At the DFT (LDA) level, In3Sc2La [No. 123] shows a DOS within ~0.2 eV of E_F of 0.651 states/eV per atom. According to DFT-PBEsol, Ag2HgPbS2Se2 [Fmm2] has a DOS within ~0.2 eV of E_F of 0.251 states/eV per atom, a shear modulus (VRH average) of 12.04 GPa, a Hill-averaged Young's modulus of 33.66 GPa, a Poisson's ratio ν_H in the Hill approximation of 0.398, a longitudinal sound velocity v_l (polycrystalline) of 3.265 km/s and a transverse wave speed c_T in a polycrystalline solid of 1.343 km/s. At the HLE17 level, AlCuNiTi [No. 216] shows a DOS within ~0.2 eV of E_F of 0.488 states/eV per atom and a ⟨v_F⟩ of 3.014 10⁵ m/s. According to DFT-HSE06, PtNb2 [No. 140] has a DOS within ~0.2 eV of E_F of 0.659 states/eV per atom, a shear modulus (VRH average) of 105.7 GPa, a Hill-averaged Young's modulus of 275.5 GPa, an elastic stiffness constant C11 of 371.3 GPa, an elastic stiffness constant C12 of 185.6 GPa and an elastic stiffness constant C13 of 130.0 GPa. At the rSCAN level, RhV6Si [No. 200] shows a DOS within ~0.2 eV of E_F of 1.128 states/eV per atom. According to DFT-HSE06, CdCu4Sc [No. 216] (+1.2% biaxial strain parallel to (110)) has a DOS within ~0.2 eV of E_F of 0.381 states/eV per atom, a strain energy of 2.589 meV per atom and an average in-plane stress (tensile positive) of 2.341 GPa. According to DFT (LDA), AlZrSr2O6 [No. 225] has a DOS within ~0.2 eV of E_F of 0.443 states/eV per atom. According to vdW-DF2, Al3InN2As2 [No. 156] (+0.5% biaxial strain parallel to (11-20)) has a DOS within ~0.2 eV of E_F of 0.089 states/eV per atom, a strain energy of 0.333 meV per atom and an average in-plane stress (tensile positive) of 0.626 GPa. At the DFT-PBEsol level, Fe5Ge [No. 164] shows a DOS within ~0.2 eV of E_F of 0.815 states/eV per atom, a spin polarisation of the electronic states near the Fermi level of -22.59 %, a shear modulus (VRH average) of 77.92 GPa, a Hill-averaged Young's modulus of 207.8 GPa, an elastic stiffness constant C11 of 367.4 GPa and an elastic stiffness constant C12 of 145.2 GPa. At the DFT-PBEsol level, Pb3Ge5 [No. 25] (in the Sn3Ge5 lattice) shows a DOS within ~0.2 eV of E_F of 0.152 states/eV per atom. According to DFT-HSE06, MoVC2 [No. 160] (in the TiMoC2 lattice) has a DOS within ~0.2 eV of E_F of 0.407 states/eV per atom and a ⟨v_F⟩ of 4.358 10⁵ m/s. According to optB88-vdW, Al3Ni5 [No. 65] has a DOS within ~0.2 eV of E_F of 0.498 states/eV per atom. At the SCAN level, hexagonal SnMn3 [No. 194] shows a DOS within ~0.2 eV of E_F of 0.833 states/eV per atom, a spin polarisation of the electronic states near the Fermi level of -54.18 % and a largest atomic spin magnetic moment of 3.719 Bohr magnetons. Measurements on SnMn3 (P63/mmc) find an ordered moment of 2.54 μB (single crystal, for Mn, single-crystal neutron diffraction at 300 K). According to OFR2, Cu4YMg3 [No. 123] has a DOS within ~0.2 eV of E_F of 0.479 states/eV per atom. At the DFT-PBEsol level, SnGe5Si2 [No. 160] shows a DOS within ~0.2 eV of E_F of 0.029 states/eV per atom. According to N12, stannite-type copper manganese tin selenide (+1% biaxial strain parallel to (001)) has a DOS within ~0.2 eV of E_F of 0.245 states/eV per atom, a spin polarisation of the electronic states near the Fermi level of 21.49 %, a largest atomic spin magnetic moment of 3.900 Bohr magnetons, a strain energy of 0.786 meV per atom and an average in-plane stress (tensile positive) of 0.647 GPa.